Calculations on the (100) surface of theta-Al2O3 in C2/m (11.6 Å film) with GGA-PBE yield a calculated smallest direct gap of 4.436 eV. In the lab, bulk Al2O3 (R-3c) shows a band gap of 9.0 eV. Calculations on TiPdSi2 in Pmc2_1, #26 with PET-OMAD-S (machine-learned potential) yield a bulk modulus of 146 GPa.